* Si₅Sn [P2₁/m], +2% isotropic strain within the (001) plane: DFT-LDA calculated smallest valence-to-conduction band gap at the same k-point 0.203 eV
* CaClF [F4̄3m], in the PbFCl lattice: DFT-LDA calculated smallest valence-to-conduction band gap at the same k-point 5.461 eV
* GeSi2O6 [C2], on the lattice of TiSi2O6: r²SCANh calculated smallest valence-to-conduction band gap at the same k-point 6.253 eV
* cuprite Cu₂O, +3% isotropic strain within the (001) plane: GW (G0W0 from LDA) calculated smallest valence-to-conduction band gap at the same k-point 1.168 eV [experimental value: unstrained Cu2O (Pn-3m): band gap = 2.17 eV (0 K)]
* HfO₃Sr [Pm3̄m], in the SrMoO₃ lattice: GGA-PBEsol calculated smallest valence-to-conduction band gap at the same k-point 3.961 eV [experimental value: HfO3Sr (Pnma): band gap = 6.1 eV (film, spectroscopic ellipsometry)]
* AgO₃Ta [R3̄c]: HSE calculated smallest valence-to-conduction band gap at the same k-point 3.297 eV
* LiN₂P [I4̄2d], -1.5% isotropic strain within the (001) plane: GW (G0W0 from PBE) calculated smallest valence-to-conduction band gap at the same k-point 6.129 eV
* InTe, freestanding sheet: HSE calculated smallest valence-to-conduction band gap at the same k-point 2.093 eV
* BiS₂ [C2/m]: HSE06@PBE calculated smallest valence-to-conduction band gap at the same k-point 1.828 eV
* AsF₄Na [R3̄m]: GW (G0W0 from PBE) calculated smallest valence-to-conduction band gap at the same k-point 5.996 eV
* cubic BaO₃Ti: r²SCAN calculated smallest valence-to-conduction band gap at the same k-point 2.313 eV [experimental value: band gap = 3.41 eV (thermal gap from high-temperature equilibrium conductivity (above 600 C), conductivity minimum vs PO2)]
* WSSe, sheet, +4% uniaxial strain along a shortest lattice vector: WC calculated smallest valence-to-conduction band gap at the same k-point 1.444 eV